DFT results

Ba2NiF6 (barium nickel fluoride) in I4/mmm, tetragonal
functional: r²SCAN+U+rVV10
V/N: 14.6 Å3/atom

Mn2AuTe6 (manganese gold telluride) in Pnnm, orthorhombic
functional: DFT-r2SCAN
V/N: 29.0 Å3/atom

PbNi19O20 (lead nickel oxide) in P4/nmm, tetragonal
functional: r²SCAN+U
V/N: 9.9 Å3/atom

AuRuTe4 in P2/m
functional: r²SCAN+rVV10
V/N: 26.3 Å3/atom

Be2Si2C3 in I-4m2, tetragonal
functional: DFT-r2SCAN
V/N: 8.8 Å3/atom

Mn2ThU7N16 (manganese thorium uranium nitride) in P4/mmm, tetragonal
functional: DFT-r2SCAN
V/N: 12.3 Å3/atom

LiSrScN2 (lithium strontium scandium nitride) in P21/c, monoclinic
functional: DFT-r2SCAN
V/N: 14.9 Å3/atom

AuGa15As15I in Pm, monoclinic
functional: r²SCANh
V/N: 23.3 Å3/atom

NbFe2 in Fd-3m
functional: DFT-r2SCAN
V/N: 13.7 Å3/atom

MnCo10Al9 intermetallic in P21/m, monoclinic
functional: DFT-r2SCAN
V/N: 11.4 Å3/atom

CaAgAsS3 in P213
functional: DFT-r2SCAN
V/N: 25.7 Å3/atom

alpha-PbO2-type tin dioxide in Pbcn, orthorhombic, no spin
functional: r²SCAN+rVV10
V/N: 11.8 Å3/atom
lab value: SnO2 (P42/mnm): volume = 11.92 Å³/atom (diffraction)

ReCoAlSi (rhenium cobalt aluminum silicide) in F-43m, cubic
functional: DFT-r2SCAN
V/N: 12.2 Å3/atom

Ba2CaH6 (barium calcium hydride) in Pnma, orthorhombic
functional: r²SCAN+rVV10
V/N: 15.7 Å3/atom

RbY3Hf2O9 (rubidium yttrium hafnium oxide) in P21/m, monoclinic
functional: DFT-PBEsol
V/N: 13.9 Å3/atom

Fe4GeAs in P-62m, hexagonal
functional: DFT-r2SCAN
V/N: 15.9 Å3/atom

Mg15Ti16OsO48 in R3
functional: DFT-r2SCAN
V/N: 10.2 Å3/atom

NdSm2Ta3O12 (neodymium samarium tantalum oxide) in P21/c, monoclinic
functional: DFT-r2SCAN
V/N: 13.0 Å3/atom

TlF3 (thallium(III) fluoride) in Pnma, orthorhombic
functional: r²SCAN+rVV10
V/N: 12.2 Å3/atom
lab value: volume = 12.25 Å³/atom (diffraction)

Mg23RuMo8O48 in R3
functional: DFT-HSE06
V/N: 10.4 Å3/atom

β-indium monoselenide in P63/mmc, hexagonal
functional: DFT-r2SCAN
V/N: 30.9 Å3/atom

Mg16O15 in Pmmm
functional: DFT-r2SCAN
V/N: 11.0 Å3/atom

MgAl2SiC3 in P63mc, hexagonal
functional: DFT-r2SCAN
V/N: 11.0 Å3/atom

KBaHgSeSF in Pmmn
functional: r²SCAN+rVV10
V/N: 25.5 Å3/atom

KLiSc2Te4 (potassium lithium scandium telluride) in Cmcm, orthorhombic
functional: r²SCAN+rVV10
V/N: 28.7 Å3/atom

BiSbO3 in P21, monoclinic
functional: DFT-r2SCAN
V/N: 17.6 Å3/atom

Ni4V9O27 in P-1
functional: r²SCAN+U
V/N: 10.8 Å3/atom

AuBe7Si (gold beryllium silicide) in P-3m1, trigonal
functional: DFT-r2SCAN
V/N: 9.7 Å3/atom

Ta5WCrC5 (tantalum tungsten chromium carbide) in Cmmm, orthorhombic
functional: DFT-r2SCAN
V/N: 11.7 Å3/atom

Y6MoO12 (yttrium molybdenum oxide) in R-3, rhombohedral
functional: DFT-HSE06
V/N: 13.4 Å3/atom

Lu2SCl4 in C2/c, monoclinic
functional: DFT-r2SCAN
V/N: 33.3 Å3/atom

GaTi36O18 (gallium titanium oxide) in P3m1, trigonal
functional: DFT (LDA)
V/N: 11.7 Å3/atom